First-principles data

We ran r²SCAN+rVV10 on MgO (Fm-3m) and found that its hole eff. mass (directional harmonic avg.) is 0.886 m0.

When Ge₃Sc₂Se₃Te₃ (R3m) is calculated with rev-vdW-DF2, the average DOS within approximately ±0.4 eV of the Fermi level is 0.249 states/eV per atom.

When IrCo₈ (I4/mmm) is calculated with PBEsol+DMFT, the largest paramagnetic-state d-shell local moment at long times is 0.619 Bohr magnetons, the maximum equal-time d-shell moment is 1.588 Bohr magnetons and the quasiparticle mass enhancement is 1.943.

We ran r²SCAN on ordered CuIn₀.₅Ga₀.₅Te₂ (Pmm2) and found that its total energy with respect to the I4̄2m-ordered phase is 2.821 meV per atom.

When AuBe5-type LuCu₅ (lattice parameters set to UCu₅ values) is calculated with r²SCAN-L, the average DOS within approximately ±0.2 eV of the Fermi level is 0.580 states/eV per atom.

We ran PBEsol+D3 on Al₄B₃P₇ (Imm2) and found that its computed direct band gap is 0.806 eV.

We ran GGA-PBEsol on K2ZnSe2 (Ibam) and found that its computed electronic band gap is 2.19 eV. As measured, it has a band gap of 3.4 eV (powder, diffuse reflectance).

When Rn (Im3̄m) (at 3 GPa) is calculated with HSE06+D3, the computed electronic band gap is 5.73 eV.